Calculated properties

Li3Hg2Tl in P4/mmm | r²SCAN | Fermi-level density of states g(E$_F$) in the presence of SOC 0.29 per eV per atom
CuAu-I-type GaSb$_{0.5}$As$_{0.5}$ | r2SCAN with spin–orbit coupling | SOC-induced valence-band spin splitting 0.00 meV | VB spin-splitting coefficient α 0.08 eV Å | energy separation of the spin-split conduction bands 0.00 meV | spin-splitting coefficient α$_{CB}$ 0.07 eV Å
In6Se7 in P21/m | r2SCAN+rVV10 | single-crystal elastic constant C11 72.7 GPa | single-crystal elastic constant C12 28.7 GPa | single-crystal elastic constant C13 29.0 GPa | single-crystal elastic constant C22 82.5 GPa | single-crystal elastic constant C23 28.5 GPa | single-crystal elastic constant C33 57.4 GPa
silver(I) oxide in No. 63 | r²SCAN | volume per atom 16 Å³/atom; vs measured: Ag2O (Pn-3m): volume 17.50 Å³/atom (diffraction)